VCo6Ge6 (P6/mmm)
functional: PET-OMat-S (machine-learned potential)
enthalpy of formation: -0.20 eV atom⁻¹

CdZnPbSe4 (I-4)
functional: DFT-LDA
remark: doubtful: it includes the strain energy of another functional's geometry
enthalpy of formation: -0.32 eV atom⁻¹

SiSn (P3m1)
functional: DFT (PBEsol)
enthalpy of formation: 0.13 eV atom⁻¹

Sr2RuCuZn6 (C2/m)
functional: DFT (PBEsol)
enthalpy of formation: -0.11 eV atom⁻¹

PdCuSn6 (R-3, no. 148)
functional: optPBE-vdW
remark: doubtful: it includes the strain energy of another functional's geometry
enthalpy of formation: -0.03 eV atom⁻¹

TaNbO5 (Pmc21, no. 26)
functional: WC
remark: doubtful: it includes the strain energy of another functional's geometry
enthalpy of formation: -2.72 eV atom⁻¹

TiMoSeTe3 (P-6m2, no. 187)
functional: PET-OMAD-S (machine-learned potential)
remark: doubtful: it includes the strain energy of another functional's geometry
enthalpy of formation: -0.53 eV atom⁻¹

PbGe7SeTe7 (Cm, no. 8)
functional: r2SCAN meta-GGA
enthalpy of formation: -0.09 eV atom⁻¹

TaCo (P21/m, no. 11)
functional: PET-OMat-S (machine-learned potential)
enthalpy of formation: -0.24 eV atom⁻¹

ZrPd2Cu (I4/mmm)
functional: DFT-LDA
remark: doubtful: it includes the strain energy of another functional's geometry
enthalpy of formation: -0.63 eV atom⁻¹

NbWCN (P3m1, no. 156)
functional: DFT (PBEsol)
enthalpy of formation: -0.46 eV atom⁻¹

Sr3PtAl2InPb2 (Amm2, no. 38)
functional: DFT (PBEsol)
enthalpy of formation: -0.53 eV atom⁻¹

Au2CuBi (P4/mmm, no. 123)
functional: RPA@r2SCAN
enthalpy of formation: 0.04 eV atom⁻¹

SrAl2P2 (P63/mmc, no. 194)
functional: PET-OMAD-S+D3(BJ) (machine-learned potential)
enthalpy of formation: -0.72 eV atom⁻¹

β-mercury sulfide
functional: DFT (PBEsol)
enthalpy of formation: -0.18 eV atom⁻¹
observed: formation enthalpy -46.7 kJ/mol, or -0.242 eV/atom (298.15 K, critically selected value)

AgAu (Pmma, no. 51)
functional: MACE-MPA-0 (machine-learned potential)
enthalpy of formation: -0.05 eV atom⁻¹
observed: Ag0.5Au0.5 (alloy, Fm-3m): formation enthalpy -0.95 kcal/mol, or -0.0412 eV/atom (solid solution)

Hg3SnSe3Te (Amm2, no. 38)
functional: DFT (PBEsol)
enthalpy of formation: -0.18 eV atom⁻¹

Hf2Al2C3 (C2/m, no. 12)
functional: DFT-LDA
remark: doubtful: it includes the strain energy of another functional's geometry
enthalpy of formation: -0.42 eV atom⁻¹

Hf2Zr2CrN5 (Immm, no. 71), spins ferromagnetic
functional: r2SCAN meta-GGA
enthalpy of formation: -1.66 eV atom⁻¹

PtCoNi2Al4 (Amm2, no. 38)
functional: TM
remark: doubtful: it includes the strain energy of another functional's geometry
enthalpy of formation: -0.69 eV atom⁻¹

La3CuPbS7 (P63)
functional: r2SCAN meta-GGA
enthalpy of formation: -1.71 eV atom⁻¹

PtAgRu6 (P2/m, no. 10)
functional: AM05
remark: doubtful: it includes the strain energy of another functional's geometry
enthalpy of formation: 0.19 eV atom⁻¹

Sr2LaRuO6 (P4/mmm)
functional: r2SCAN meta-GGA
enthalpy of formation: -2.34 eV atom⁻¹

Au3Ag4In2 (C2/m)
functional: AM05
remark: doubtful: it includes the strain energy of another functional's geometry
enthalpy of formation: -0.12 eV atom⁻¹